Computed values

When RbSb (P212121) is measured, the formation enthalpy is -100 kJ/mol, or -0.5182 eV/atom (298.15 K, National Bureau of Standards selected value). RbSb (P21/c) was studied in r²SCAN+rVV10, where its formation enthalpy equals -0.57 eV/atom.